Formula; Symmetry; Case; Functional; Remark; Atomic volume [Å³ per atom]; measured
Ca2PdAu; Immm; -; MACE-MPA-0 (machine-learned potential); -; 23.1; -
NiAu; P4/nmm; -; HSEsol; doubtful: the cell isn't fully relaxed; 14.1; -
rhombohedral bismuth iron oxide; -; -1% biaxial strain in the (10-10) plane; HSE; -; 12.4; unstrained BiFeO3 (R3c): volume = 12.36 Å³/atom (296 K, diffraction)
CaAl2Ge2O8; P-3; -; r²SCAN; -; 13.7; -
YZr2Rh3; P4/mmm; -; GGA-PBEsol; -; 18.1; -
MnInAl2; I4/mmm; -; r2SCAN-L; -; 16.0; -
Sn4S6TeSe; P3m1; -; rVV10; -; 25.4; -
Ag2B2SSe3; C2; -; PET-OMat-S (machine-learned potential); -; 18.6; -
Ti2NbAl3; Cmmm; -; HSE; -; 16.1; -
TaNi2As2; P-3m1; -; LDA; -; 14.6; -
Y2ScInN4; Pmm2; -3.6% uniaxial strain along [001]; MACE-MPA-0+D3(BJ) (machine-learned potential); -; 12.9; -
MgCdSi2P4; I-4; +2.4% biaxial strain in the (001) plane; PET-MAD-S 1.6 (machine-learned potential); -; 21.4; -
Y4ScInN6; Pm; -; r²SCAN; -; 13.8; -
Li2Nb2Se3O; P3m1; -; GGA-PBEsol; -; 15.5; -
VSn2S3Se3; R3; -; rVV10; -; 23.9; -
Ge5Si3; Cm; +2% biaxial strain in the (010) plane; PET-OMat-S (machine-learned potential); -; 23.1; -
Mg3ZrPd4; P4/mmm; -; HSE; -; 16.5; -
HfTaSi2CGe3; Cm; -; r²SCAN; -; 18.4; -
BaMgAu2Al2; P-3m1; -; r2SCAN-L; -; 23.2; -
Li2In; I4/mmm; -; optB88-vdW; -; 18.9; -
Ba2CuPtGe6; Amm2; -; rev-vdW-DF2; -; 22.5; -
orthorhombic TiPd martensite; -; -; LDA; -; 14.7; TiPd (Pm-3m): volume = 16.08 Å³/atom (diffraction)
CaNb2O6; C2/m; -; PET-OMAD-S (machine-learned potential); -; 13.7; CaNb2O6 (Pbcn): volume = 12.41 Å³/atom (diffraction)
Al3NPAs; Imm2; -; vdW-DF3-opt2; -; 17.3; -
cubic indium mononitride; -; +0.8% biaxial strain in the (001) plane; HSE; -; 15.6; unstrained InN (P63mc): volume = 15.39 Å³/atom (diffraction)
SnSiGe2; C2/m; -; PET-OMAD-S (machine-learned potential); -; 24.7; -
ZrTiNi6; Cmmm; -; r2SCAN+rVV10; -; 12.1; -
K3NaSe4O10; Pm; -; GGA-PBEsol; -; 18.2; -
Ag5Cu3; P4/mmm; -; r2SCAN+D4; -; 14.9; -
YAgSe2; C2/m; +0.5% biaxial strain in the (010) plane; GGA-PBEsol; -; 25.0; -
LaNiCu2; R3m; -; HSEsol; -; 17.6; -
Ti2TaSi3; Pmmm; -; HSE; -; 14.6; -